PBEsol run on TiNiGe [No. 62], under uniaxial strain of -2% in the [010] direction finished: mean atomic volume = 13 Å3/atom
MACE-MPA-0 (machine-learned potential) run on Zn2GeO4 [No. 74] finished: mean atomic volume = 11 Å3/atom [observed: Zn2GeO4 (R-3): volume 13.41 Å³/atom (diffraction)]
rVV10 run on As2OSeS [No. 1], -2.4% isotropic strain within the (010) plane finished: mean atomic volume = 21 Å3/atom
MS-B86bl run on LaScSe2 [No. 166] finished: mean atomic volume = 24 Å3/atom
GAM run on Ca3AgMg2 [No. 123] finished: mean atomic volume = 29 Å3/atom
HISS run on Cd3Ag [No. 65] finished: mean atomic volume = 20 Å3/atom
r2SCAN run on InGa2AlP4 [No. 160] finished: mean atomic volume = 22 Å3/atom
PET-OMat-S (machine-learned potential) run on Ca2Ag3Au [No. 166] finished: mean atomic volume = 22 Å3/atom
SCAN+rVV10 run on Cu2CdGeS2Se2 [No. 42], -1.2% isotropic strain within the (001) plane finished: mean atomic volume = 21 Å3/atom
r2SCAN+D3(BJ)-ATM run on CsAcSeTe [No. 160] finished: mean atomic volume = 42 Å3/atom
HSE12s run on In4GaP4Bi [No. 44] finished: mean atomic volume = 27 Å3/atom
r2SCAN run on AuSn2 [No. 58] finished: mean atomic volume = 25 Å3/atom [observed: AuSn2 (Pbca): volume 23.88 Å³/atom (diffraction)]